{"formula": "CuGd2O4", "sg": "No. 139", "xc": "r2SCAN meta-GGA", "bulk modulus B0 [GPa]": 157}
{"formula": "Cd2MgSe3", "sg": "No. 44", "xc": "r2SCAN meta-GGA", "bulk modulus B0 [GPa]": 51}
{"formula": "Li2Ni3F8", "sg": "P4332", "xc": "r2SCAN+U", "bulk modulus B0 [GPa]": 55}
{"formula": "Ca2InO6Sb", "sg": "No. 146", "xc": "r2SCAN meta-GGA", "bulk modulus B0 [GPa]": 148}
{"formula": "Cs4KHg3F12", "sg": "Im-3m", "xc": "r2SCAN meta-GGA", "bulk modulus B0 [GPa]": 44}
{"formula": "Mn3P4Rh3Sc", "sg": "No. 187", "xc": "r2SCAN meta-GGA", "bulk modulus B0 [GPa]": 140}
{"formula": "Mg2Sn2AsP3", "sg": "C2", "xc": "r2SCAN meta-GGA", "bulk modulus B0 [GPa]": 60}
{"formula": "ErNiO3", "sg": "No. 62", "xc": "r2SCAN meta-GGA", "bulk modulus B0 [GPa]": 208}
{"formula": "LaRu2Si", "sg": "No. 63", "xc": "r2SCAN meta-GGA", "bulk modulus B0 [GPa]": 142}
{"formula": "diamond-cubic Ge", "sg": "Fd-3m", "xc": "r2SCAN meta-GGA", "bulk modulus B0 [GPa]": 71, "experiment": "bulk modulus 75 GPa (diamond, 300 K)"}
{"formula": "anti-K2NiF4-type Bi2Ca4O", "xc": "r2SCAN meta-GGA", "bulk modulus B0 [GPa]": 49}
{"formula": "nickeline (AsNi)", "sg": "No. 194", "xc": "r2SCAN meta-GGA", "bulk modulus B0 [GPa]": 149}
{"formula": "O6Pt2Sr", "sg": "No. 162", "xc": "r2SCAN meta-GGA", "bulk modulus B0 [GPa]": 101}
{"formula": "MoO9P3", "sg": "No. 9", "xc": "r2SCAN+U", "bulk modulus B0 [GPa]": 50}
{"formula": "Bi2CoMnO6", "sg": "No. 15", "xc": "r2SCAN+U", "bulk modulus B0 [GPa]": 131}
{"formula": "CaP2Zn2", "sg": "No. 164", "xc": "r2SCAN meta-GGA", "bulk modulus B0 [GPa]": 74}
{"formula": "LiO2Ti", "sg": "No. 141", "xc": "r2SCAN meta-GGA", "bulk modulus B0 [GPa]": 174}
{"formula": "monoclinic double perovskite MnO6Sr2Te", "xc": "r2SCAN+U", "bulk modulus B0 [GPa]": 134}
{"formula": "KNiO4P", "sg": "No. 33", "xc": "r2SCAN+U", "bulk modulus B0 [GPa]": 59}
{"formula": "Al5O6(BO3)", "sg": "Cmc21", "xc": "r2SCAN meta-GGA", "bulk modulus B0 [GPa]": 174, "experiment": "bulk modulus 148 GPa (ceramic, 99% dense)"}
{"formula": "C3V2Zr2", "sg": "No. 166", "xc": "r2SCAN meta-GGA", "bulk modulus B0 [GPa]": 215}
{"formula": "BiInS2", "sg": "P21/m", "xc": "r2SCAN meta-GGA", "bulk modulus B0 [GPa]": 47}
{"formula": "AlNaP", "sg": "No. 164", "xc": "r2SCAN meta-GGA", "bulk modulus B0 [GPa]": 25}
{"formula": "NiSi2", "sg": "No. 225", "xc": "r2SCAN meta-GGA", "bulk modulus B0 [GPa]": 163}
{"formula": "Fe3Rh4Ga", "sg": "P4/mmm", "xc": "r2SCAN meta-GGA", "bulk modulus B0 [GPa]": 215}
{"formula": "AsLa5S4", "sg": "No. 71", "xc": "r2SCAN meta-GGA", "bulk modulus B0 [GPa]": 81}
{"formula": "Ag4CaGa2", "sg": "No. 139", "xc": "r2SCAN meta-GGA", "bulk modulus B0 [GPa]": 77}
{"formula": "Ga3Ti2Zn", "sg": "No. 65", "xc": "r2SCAN meta-GGA", "bulk modulus B0 [GPa]": 120}
{"formula": "Co5Al6", "sg": "Immm", "xc": "r2SCAN meta-GGA", "bulk modulus B0 [GPa]": 152}
{"formula": "orthorhombic H2Sr", "xc": "r2SCAN meta-GGA", "bulk modulus B0 [GPa]": 39, "experiment": "H2Sr (P63/mmc): bulk modulus 42.4 GPa (extrapolated to zero pressure from above about 7 GPa, at room temperature, by x-ray diffraction under compression, on a powder)"}
{"formula": "Mn5Ni8Sn3", "sg": "No. 166", "xc": "r2SCAN meta-GGA", "bulk modulus B0 [GPa]": 149}
{"formula": "Mg3Se2S", "sg": "Cc", "xc": "r2SCAN+rVV10", "bulk modulus B0 [GPa]": 54}